First-principles data

When monoclinic WMo₂ in C2/m ([010]–[001] shear strain: +1.8%) is calculated with r2SCAN, the nearest-neighbor distance averaged over all atoms is 2.718 Å, the shortest W–X distance (X in the first shell) is 2.717 Å and the maximum first-shell bond length around tungsten is 2.750 Å.
We ran SevenNet-0+D3(BJ) (machine-learned potential) on hexagonal BiVC₂ in P6₃mc (-2.4% isotropic strain within the (0001) plane) (remark: doubtful: it relaxed to a cell whose proportions differ from the given one's by over 8%) and found that its minimum optical phonon frequency ω_min at the Γ point (imaginary modes negative) is -29.25 1/cm.
When trigonal HfZrNbS₆ in P3m1 (+2.4% biaxial strain parallel to (0001), zero out-of-plane strain) is calculated with PBE+D3(BJ), the nearest-neighbor distance averaged over all atoms is 2.538 Å, the shortest S–X distance (X in the first shell) is 2.525 Å and the maximum first-shell bond length around sulfur is 2.553 Å.
When KNaZn2F6 in Fm-3m (at 9 GPa) is calculated with PBE, the unit-cell edge length a is 7.914 Å, the mass density is 4.112 g/cm³, the nearest-neighbor distance averaged over all atoms is 2.142 Å, the shortest K–X distance (X in the first shell) is 2.798 Å, the maximum first-shell bond length around potassium is 2.798 Å and the volume change is -9.332 %.
We ran PBEsol on monoclinic Ta₃PtSi₄ in Pm and found that its DOS near E_F (about ±0.2 eV) is 0.503 states/eV per atom.
When TiO₂-II in Pbcn (uniaxial [001] strain of -0.8%) is calculated with PBE (remark: without LO-TO splitting), the highest optical phonon frequency at Γ is 786 1/cm. Experimentally, unstrained TiO2 (rutile, P42/mnm) has a highest zone-centre phonon of 826 cm⁻¹ (Raman).
When CdI2-type HfSe₂ (+0.5% isotropic strain within the (0001) plane) is calculated with HSE06, the calculated energy gap is 0.91 eV. Experimentally, unstrained HfSe2 (CdI2 type, P-3m1) has a band gap of 1.13 eV (indirect, optical absorption).
We ran PBE on rhombohedral LuBiAl₂O₆ in R3 (-1.2% isotropic strain within the (0001) plane) and found that its unit-cell edge length a is 5.278 Å, its unit cell dimension c is 13.30 Å, its mass density is 8.293 g/cm³, its nearest-neighbor distance averaged over all atoms is 1.972 Å, its shortest Al–X distance (X in the first shell) is 1.877 Å and its maximum first-shell bond length around aluminum is 1.970 Å.
When B2 MgAg in Pm-3m (at a pressure of 8 GPa) is calculated with PBEsol, the DOS near E_F (about ±0.2 eV) is 0.269 states/eV per atom, the average electron speed at the Fermi level is 13.06 10⁵ m/s and the m.p. is 1501 K. Experimentally, MgAg (Pm-3m) at ambient pressure has a melting point of 1093 K.
We ran r2SCAN on PtS in P42/mmc and found that its V/N is 18.6 Å³/atom. Experiment gives PtS (P42/mmc) a volume of 18.36 Å³/atom (diffraction).
When defect chalcopyrite ZnGa₂Se₄ in I-4 (+1% isotropic strain within the (001) plane) is calculated with HSE06@PBE, the calculated smallest valence-to-conduction band gap at the same k-point is 2.184 eV. Experiment gives unstrained ZnGa2Se4 (defect chalcopyrite, I-4) a band gap of 2.2 eV (298 K, approximate).
We ran PET-OMAD-S (machine-learned potential) on tetragonal K₂SnGeCl₆ in P4/mmm (at a pressure of 6 GPa) and found that its V/N is 25.7 Å³/atom.
We ran PBEsol on an atomically thin sheet of CuGaBr₄ (+2% equibiaxial in-plane strain) and found that its E_vac − E_CBM is 4.65 eV.
We ran PBEsol on trigonal TiReS₂Se₂ in P3m1 and found that its DOS near E_F (about ±0.2 eV) is 0.777 states/eV per atom.
We ran r2SCAN on trigonal Lu₂YSc₃O₉ in P3m1 (+1.5% isotropic strain within the (0001) plane) and found that its conduction-band effective mass is 1.45 m₀.
We ran r2SCAN on rhombohedral LaFeO3 in R-3c and found that its highest spin magnetic moment among all atomic sites is 3.990 μ_B. Measurements on LaFeO3 (Pnma) find an ordered moment of 3.77 μB (powder, for Fe, time-of-flight neutron diffraction).
We ran PBE on orthorhombic PbCdSSe in Pmm2 and found that its mass density is 6.506 g/cm³, its nearest-neighbor distance averaged over all atoms is 2.742 Å, its unit-cell edge length a is 4.321 Å, its length of lattice vector b is 5.749 Å, its unit cell dimension c is 4.425 Å and its average of the 6 shortest interatomic distances from the Cd site is 3.082 Å.
We ran r2SCAN on CdS in P63mc and found that its conduction-band effective mass is 0.16 m₀. Experimentally, CdS (wurtzite, P63mc) has an electron mass of 0.21 m_e (300 K).
We ran PBEsol on hexagonal HfMoN₂ in P-6m2 and found that its unit-cell edge length a is 2.975 Å, its unit cell dimension c is 5.502 Å, its mass density is 11.91 g/cm³ and its nearest-neighbor distance averaged over all atoms is 2.178 Å.
We ran r2SCAN on rhombohedral Cd₂Ge₂N₃I₃ in R3 and found that its V/N is 24.6 Å³/atom.
We ran PBE on orthorhombic IrCoAl₄ in Cmmm (uniaxial [100] strain of +1.5%) and found that its calculated energy gap is 0.00 eV.
When orthorhombic TiSi₂O₆ in C222 is calculated with MACE-MPA-0+D3(BJ) (machine-learned potential), the V/N is 15.7 Å³/atom.
We ran HSEsol on monoclinic Sn₄S₅Se₃ in Pm (Pm ordered phase, 33% dissimilar pairs) and found that its calculated energy gap is 1.16 eV. In the lab, SnS1.25Se0.75 (alloy, P-3m1) shows an optical gap of 1.71 eV (300 K, piezoreflectance).
We ran PBEsol on rhombohedral ZnGeN₂ in R-3m (remark: doubtful) and found that its low-frequency dielectric constant is 58.0.